r2SCAN predicts that NaBaAlH6 in P2_1/c has a density of 2.75 g/cm³, a decomposition energy (negative if stable) of 3 meV atom⁻¹ and a cohesive energy per atom of 2.71 eV per atom.
r2SCAN+rVV10 gives columbite magnesium niobate an atomic volume of 11.2 Å³ per atom. In the lab, MgNb2O6 (Pbcn) shows a volume of 11.31 Å³/atom (diffraction).
r2SCAN gives a (01-12) slab of barium cobalt niobate (Ba3CoNb2O9) in P-3m1 a γ_surf of 0.92 J/m2.
r2SCAN+rVV10 gives In27SbP26 in F-43m an elastic shear modulus of 33 GPa and an E of 86 GPa.
r2SCAN predicts that a (110) slab of In2SnTe in I-42d has an ionization potential (IP) of 4.65 eV.
r2SCAN gives Mn5As4 in Cmc2_1 a bulk modulus B_0 of 70 GPa.
r2SCAN+rVV10 predicts that Pb23Sn8NbTe32 in Cm has an elastic shear modulus of 23 GPa and an E of 57 GPa.
r2SCAN+rVV10 predicts that Th5As4Se in Immm has a formation enthalpy of -1.64 eV per atom.
r2SCAN predicts that a (10-11) slab of strontium digermanide (SrGe2) in P-3m1 has a vacuum work function of 3.39 eV.
r2SCAN gives a (0001) slab of Cu3VSe3S in R3m (remark: may be polar) a γ_surf of 0.64 J/m2.
r2SCAN predicts that Mo2RuB2 in P4/mbm has a formation enthalpy of -0.33 eV per atom.
HSEsol gives In4Te3 in Pnnm a calculated band gap of 0.50 eV. Measurements on it find a band gap of 0.48 eV (In4Se3 type, orthorhombic, direct).
r2SCAN predicts that a (11-23) slab of Ti6N in R-3 has a vacuum work function of 4.01 eV.
r2SCAN gives scandium niobate (ScNbO4) in C2/c a formation enthalpy of -3.33 eV per atom.
r2SCAN predicts that BiPt2O4 in P-1 has an elastic shear modulus of 53 GPa and an E of 139 GPa.
RPBE predicts that a (112) slab of Mn3Ni5 in P4/mmm (slab: large) has a H adsorption energy (RPBE) of -0.50 eV, a S adsorption energy (RPBE) of -1.91 eV and a RPBE adsorption energy difference E_ads(H) − E_ads(S) of 1.41 eV.